Simulation summary

Li<sub>7</sub>Ga<sub>9</sub>S<sub>16</sub> (space group P1); r2SCAN+rVV10; mean atomic volume 20 Å³ per atom
Cs4Ni6BC27Te8 (space group Pm); r2SCAN; mean atomic volume 19 Å³ per atom
Cu<sub>3</sub>MoO<sub>4</sub> (space group P-1); r2SCAN+U; mean atomic volume 12 Å³ per atom
TiNb<sub>2</sub>S<sub>6</sub> (space group P-3m1); vdW-DF3-opt2; mean atomic volume 19 Å³ per atom
ScWN<sub>3</sub> (space group C2/c); r2SCAN; mean atomic volume 14 Å³ per atom
ScZr<sub>3</sub>C<sub>3</sub>Cl<sub>2</sub> (space group P3m1); r2SCAN; mean atomic volume 16 Å³ per atom
Ag<sub>12</sub>Cd<sub>5</sub>Sn<sub>5</sub>TcSiTe<sub>12</sub>Se<sub>12</sub> (space group C2); r2SCAN+rVV10; mean atomic volume 30 Å³ per atom
KFe<sub>10</sub>Ge<sub>4</sub>As (space group P4/m); r2SCAN; mean atomic volume 15 Å³ per atom
Sb<sub>3</sub>AsTe<sub>2</sub> (space group P-3m1); r2SCAN+D4; mean atomic volume 30 Å³ per atom
monoclinic HfO<sub>2</sub>; r2SCAN+rVV10; mean atomic volume 11 Å³ per atom; vs experimental value: volume = 11.53 Å³/atom (diffraction)
ordered AgGaTe<sub>0.5</sub>S<sub>1.5</sub> (space group C2); r2SCAN; mean atomic volume 24 Å³ per atom
SnSb<sub>2</sub>O<sub>6</sub>(OH)<sub>2</sub> (space group C2/m); r2SCAN+rVV10; mean atomic volume 11 Å³ per atom
La<sub>3</sub>Zn<sub>3</sub>HfTaO<sub>12</sub> (space group Ia-3); r2SCAN; mean atomic volume 13 Å³ per atom
Nb<sub>7</sub>N<sub>9</sub> (space group P3<sub>1</sub>21); r2SCAN; mean atomic volume 11 Å³ per atom
LiMg<sub>2</sub>Al<sub>9</sub>Sb<sub>8</sub>Te<sub>4</sub> (space group I222); r2SCAN+rVV10; mean atomic volume 30 Å³ per atom
YTi<sub>6</sub>S<sub>13</sub>Cl (space group R3); HSE06+D3; mean atomic volume 21 Å³ per atom